formula  symmetry  case  theory  remark  result  measured
cubic KRbAu2  Fm-3m  (110) surface plane, 5.8 Å thick film  r2SCAN+rVV10  -  ionization energy 3.7 eV  -
hexagonal BN  P-6m2  two-dimensional crystal, 2 ML  LDA  doubtful  CBM depth below vacuum 1.8 eV  BN (cubic, F-43m): electron affinity = -0.3 eV
orthorhombic WHfO4  Pmn21  (100) surface plane, 9.1 Å thick film  r²SCAN  -  ionization energy 2.8 eV  -
rhombohedral InAuSb2  R3m  (11-20) surface plane, 6.8 Å thick film  GGA-PBEsol  -  ionization energy 4.1 eV  -
cubic AlIn3P4  P-43m  point defect Hg_{Al}, on 1 of 4 sublattice sites  GGA-PBEsol  -  computed widest band gap in the vicinity of the Fermi level 0.908 eV; computed energy separation between the highest filled and lowest empty states 0.000 eV  AlIn3P4 (alloy, P63mc): band gap = 2.05 eV (nanostructure, 300 K, cathodoluminescence)
InGa4  P4/nbm  (100) surface, 11.4 Å film  GGA-PBEsol  -  electron work function 4.0 eV  -
trigonal Al3AsSb2  P3m1  neutral point defect V_{Al} (site 3 of 6), simulation box of 48 atoms  GGA-PBE  -  average outward breathing displacement of the defect's nearest neighbours -0.219 Å; largest atomic shift in the host crystal 0.261 Å  -
Mn3Ir  -  (0001) film, about 8 Å thick, with Al for the outermost Mn  GGA-PBE  -  electronic density of states near the Fermi level (within about 0.2 eV) 0.850 states/eV per atom  -
monoclinic SbGaSe2Te  C2/m  two-dimensional crystal, 1 monolayer  vdW-DF-C09  -  electron work function 5.4 eV  -
orthorhombic Fe2Co3Ni3  Pmmm  point defect Pt_{Co} (next to 2 Co, 4 Fe and 6 Ni), 16.7% Pt-doped  GGA-PBE  doubtful: the average over energy may be far from the value at the Fermi level itself, and can even change the other way  electronic density of states near the Fermi level (within about 0.4 eV) 0.856 states/eV per atom  -
monoclinic ZrTiGe2Si2  C2  (100) surface plane, 8.7 Å thick film  GGA-PBEsol  -  surface energy σ 1.7 J/m^2  -
Hf3ZrN4  Pm-3m  C substituting for N (next to 6 Hf), 6.25% C  GGA-PBE  -  a-axis lattice constant 4.557 Å; mean distance between the dopant and its 6 nearest neighbours 2.259 Å; relative variation of the volume per atom 0.501 %  -
NiAs-type NiBi  P63/mmc  -  GGA-PBEsol  -  average volume per atom 19 Å3/atom  -
YInAl2O6  R3  -  GGA-PBE  -  electron band mass 0.37 m0  -
monoclinic WMo  P21/m  (001) surface plane, 20.5 Å thick film  GGA-PBEsol  -  electron work function 4.4 eV  -
rhombohedral TlAlPAs  R3m  point defect Ti_{Tl} (next to 1 As and 3 P), on 1 of 8 sublattice sites  optB88-vdW  doubtful: it includes the strain energy of another functional's geometry  energy of substitution -1.4 eV  -
ThSi2-type BaGe2  -  (110) surface plane, 10.0 Å thick film  GGA-PBEsol  -  electron work function 3.2 eV  -
orthorhombic PtNi2Al3  Cmmm  (010) surface plane, 6.2 Å thick film  GGA-PBEsol  -  electron work function 4.8 eV  -
Heusler Ru2FeSi  -  (110) surface plane, 8.3 Å thick film  GGA-PBEsol  -  electron work function 4.7 eV  -
rhombohedral TiCoNiSi3  R3m  point defect Sc_{Ti}, -1% biaxial strain in the (0001) plane (indexed on the ordered cell), 1 in 4  GGA-PBE  -  electronic density of states near the Fermi level (within about 0.4 eV) 0.446 states/eV per atom  -
monoclinic Cd2ZnSTe2  Cm  (010) surface plane, 8.8 Å thick film  GGA-PBE  -  CBM depth below vacuum 3.9 eV  -
hexagonal Pd4ZrSi  P-6  -  r2SCAN+rVV10  doubtful: it includes the strain energy of another functional's geometry  formation energy per atom -0.6 eV per atom  -
trigonal SnSi5C6  P3m1  neutral point defect C_{Si} (site 4 of 5), 48-atom simulation cell, with respect to the elemental phases  MACE-MPA-0+D3(BJ) (machine-learned potential)  -  energy of formation 4.1 eV  -
rhombohedral BaHfO2  R3m  -  LDA  -  electronic density of states near the Fermi level (within about 0.2 eV) 0.261 states/eV per atom; Fermi velocity averaged over the Fermi surface 2.016 10⁵ m/s  -